{"compound": "ordered EuIn0.5Al1.5", "space_group": "R-3m", "method": "MACE-MPA-0 (machine-learned potential)", "remark": "without LO-TO splitting", "top zone-centre optical mode [cm-1]": 262}
{"compound": "ScN", "space_group": "P63/mmc", "system": "-1.5% biaxial strain parallel to (0001)", "lab value": "unstrained ScN (rock salt, Fm-3m): band gap 1.2 eV (ARPES)", "method": "GW (G0W0 from PBE)", "calculated energy band gap [eV]": 1.4}
{"compound": "MnZnO2", "space_group": "P3m1", "system": "uniaxial [1-100] strain of +0.8%", "method": "DFT-PBEsol", "remark": "not the ground state", "volume [Å^3/atom]": 13}
{"compound": "WSi3O8", "space_group": "C2", "method": "DFT-PBEsol", "theoretical density [g/cm3]": 3.342, "avg. NN distance r_NN [Å]": 1.644, "a [Å]": 7.904, "length of lattice vector b [Å]": 6.239, "c-axis length [Å]": 7.983, "lattice angle β of the conventional cell [deg]": 91.32}
{"compound": "CuPd5P2As2", "space_group": "Fmm2", "method": "PET-OMat-S (machine-learned potential)", "volume [Å^3/atom]": 18}
{"compound": "ordered MoSe0.5Te1.5", "space_group": "P3m1", "system": "+2.4% biaxial strain parallel to (0001)", "method": "rev-vdW-DF2", "remark": "doubtful: the gap is so narrow that the bands may be inverted", "m_e* [m₀]": 0.76}
{"compound": "SbB4As5", "space_group": "R3m", "method": "SevenNet-l3i5 (machine-learned potential)", "bulk elastic modulus [GPa]": 91}
{"compound": "Na2CoNiO4", "space_group": "P-3m1", "method": "DFT-PBE", "a [Å]": 2.953, "c-axis length [Å]": 10.53, "theoretical density [g/cm3]": 4.750, "avg. NN distance r_NN [Å]": 2.070}
{"compound": "ordered AlSe0.5S0.5", "space_group": "P-6m2", "system": "-0.75% biaxial strain parallel to (0001)", "method": "PET-OMAD-S+D3(BJ) (machine-learned potential)", "remark": "without LO-TO splitting", "top zone-centre optical mode [cm-1]": 477}
{"compound": "B2 W0.5Mo0.5", "method": "DFT-r2SCAN", "remark": "doubtful: it includes the strain energy of another functional's geometry", "energy per atom referenced to the Cmmm structure [meV per atom]": -0.22}
{"compound": "Sn2GeSi3N8", "space_group": "Pm", "system": "-0.5% biaxial strain parallel to (001)", "method": "DFT-PBEsol", "maximum first-shell Si–neighbour separation r_max [Å]": 1.788}
{"compound": "FeB2", "space_group": "Pnma", "system": "-2% biaxial strain parallel to (010)", "method": "PET-OMat-S+D3(BJ) (machine-learned potential)", "lowest optical-branch frequency at the BZ center (negative for an imaginary mode) [cm-1]": 259.2}
{"compound": "MgSnN2", "space_group": "R3m", "method": "DFT-r2SCAN", "remark": "without LO-TO splitting", "top zone-centre optical mode [cm-1]": 682}
{"compound": "B3AlP3Sb", "space_group": "Amm2", "method": "DFT-PBE", "lowest optical-branch frequency at the BZ center (negative for an imaginary mode) [cm-1]": 69.07}
{"compound": "Ga2AlB3P6", "space_group": "P3m1", "method": "PBE+D3(BJ)", "formation energy from the elements [eV per atom]": 0.1}
{"compound": "zinc-blende CdS", "space_group": "F-43m", "system": "at 4 GPa", "lab value": "CdS (wurtzite, P63mc) at ambient pressure: hole mass 0.8 m_e", "method": "DFT-PBEsol", "hole effective mass (harmonic mean over directions) [m₀]": 0.274}
{"compound": "ordered AlAs0.5Sb0.5", "space_group": "R3m", "system": "+0.75% biaxial strain parallel to (0001)", "method": "PBEsol0", "calculated direct band gap [eV]": 1.760}
{"compound": "KLaRu2O6", "space_group": "I-42m", "system": "+1.5% biaxial strain parallel to (001)", "method": "DFT-PBEsol", "remark": "doubtful", "volume [Å^3/atom]": 12}
{"compound": "α-Ti3C2Si", "system": "+1.6% biaxial strain parallel to (0001)", "method": "DFT-r2SCAN", "DOS within ~0.4 eV of E_F [states/eV per atom]": 0.297}
{"compound": "CoCu", "space_group": "P3m1", "system": "+1% biaxial strain parallel to (0001)", "method": "DFT-PBE", "volume [Å^3/atom]": 12}
{"compound": "In6AlAs7", "space_group": "Cm", "method": "r2SCAN+D3(BJ)", "remark": "doubtful: it includes the strain energy of another functional's geometry", "formation energy from the elements [eV per atom]": -0.4}
{"compound": "ordered Mg0.5Cd0.5Te", "space_group": "P-4m2", "method": "PBE+D3(BJ)", "volume [Å^3/atom]": 34}
{"compound": "AlBNP", "space_group": "P-6m2", "system": "pressure: 2 GPa", "method": "PET-MAD-S 1.6+D3(BJ) (machine-learned potential)", "volume [Å^3/atom]": 14}
{"compound": "LiPF4", "space_group": "P-43m", "method": "HSE06@PBE", "calculated energy band gap [eV]": 4.6}
{"compound": "TaZrCN", "space_group": "P3m1", "system": "-1.2% uniaxial strain along [1-100]", "method": "WC", "DOS within ~0.2 eV of E_F [states/eV per atom]": 0.705, "mean carrier speed at the Fermi energy [10⁵ m/s]": 3.002}
{"compound": "FeNi3B3", "space_group": "Cc", "system": "+0.8% biaxial strain parallel to (001)", "method": "SevenNet-l3i5 (machine-learned potential)", "ΔE vs. the undeformed cell [meV per atom]": 1.350, "mean biaxial stress (tension positive) [GPa]": 3.089}
{"compound": "SnWO5", "space_group": "Pm", "system": "-3.6% uniaxial strain along [001]", "method": "SevenNet-l3i5 (machine-learned potential)", "ΔE vs. the undeformed cell [meV per atom]": 5.471, "uniaxial tensile stress (negative in compression) [GPa]": -3.386}
{"compound": "Sr3Hf3Al2C2", "space_group": "P-4m2", "method": "PET-OMat-S (machine-learned potential)", "lowest optical-branch frequency at the BZ center (negative for an imaginary mode) [cm-1]": -286.2}
{"compound": "HfZr2TiO8", "space_group": "C222", "system": "C222 atomic arrangement with 100% mixed pairs", "method": "DFT-r2SCAN", "volume [Å^3/atom]": 13}
{"compound": "NiAuIn", "space_group": "P63/mmc", "system": "same cell size and shape as NiCoIn", "method": "DFT-PBEsol", "net magnetic moment μ [μ_B/atom]": 0.0}
{"compound": "Mn6InGaN2", "space_group": "P4/mmm", "system": "-3% biaxial strain parallel to (001)", "method": "DFT-PBEsol", "volume [Å^3/atom]": 10}
{"compound": "BiInTe3", "system": "free-standing 2D crystal", "method": "RPBE+D3", "remark": "doubtful", "valence band maximum below the vacuum level [eV]": 5.2}